First-principles data

Compound	Space group	System	measured	Functional	Remark	Result
CuAlSn2O6	R3	-	-	PBE	-	unit-cell parameter a 5.329 Å; c 13.83 Å
ordered Ga0.25Al0.75N	P3m1	C_N defect (site 4 of 4), doped with 6.25% carbon and biaxially strained by +3% in the (0001) plane	-	r2SCAN+D3(BJ)	doubtful	net spin magnetic moment per cell 1 μ_B; largest atomic spin magnetic moment 0.316 μ_B
PbSi3GeC5	R3m	-	-	PET-OMat-S (machine-learned potential)	-	E_f 0.4 eV/atom
MnCoF4	Cmm2	-	-	SCAN	-	calculated HOMO-LUMO energy gap ΔEHL 2.050 eV
WPtNi	Imm2	(100) slab, t_film = 6.8 Å	-	PBE	-	WF 4.4 eV
CoNi4AlSi4	Cmmm	-	-	LDA	-	electronic DOS in a window of about ±0.4 eV centered on the Fermi energy 0.371 states/eV per atom
Ba2LaTaO6	R-3	-	-	HSE06	-	calculated largest energy gap near the Fermi level 5.159 eV; calculated HOMO-LUMO energy gap ΔEHL 5.159 eV
ordered Sn0.25Si0.75	C2	V_Sn× defect, 32-atom cell, Si-rich growth conditions	-	MACE-MPA-0 (machine-learned potential)	-	ΔEf 2.1 eV
Au2InSb	P21/m	(010) surface, 8.6 Å film	-	r2SCAN+SOC	doubtful	electronic DOS in a window of about ±0.2 eV centered on the Fermi energy 0.363 states/eV per atom
InTaO4	-	(001) film, about 8 Å thick, with Se for the outermost O	-	revTPSS	-	calculated smallest direct gap 0.999 eV
Hg2STe	R3m	-	-	LDA	-	unit-cell parameter a 4.340 Å; c 21.38 Å
zinc-blende AlP	F-43m	(110) surface, 13.6 Å film	-	PBE+D3(BJ)	-	electron affinity χ 4.7 eV
ordered W0.125Mo0.875N	Pmm2	P_N defect (site 3 of 4), with 6.25% phosphorus	-	PBEsol	-	electronic DOS in a window of about ±0.4 eV centered on the Fermi energy 0.426 states/eV per atom
zinc-blende InP	F-43m	(110) surface, 8.4 Å film	electron affinity 4.4 eV ((110) face, derived from the photoelectric threshold)	r²SCAN	-	electron affinity χ 3.9 eV
ordered Ga0.2Al0.8P	I-4	(100) slab, t_film = 13.1 Å	-	PBE	-	nearest-neighbor distance averaged over all atoms 2.340 Å; distance between the top and bottom atomic planes of the slab 12.21 Å; minimum interatomic distance 2.299 Å
WMo2	P-3m1	(11-20) surface, 4.5 Å film	-	PBE	-	WF 4.4 eV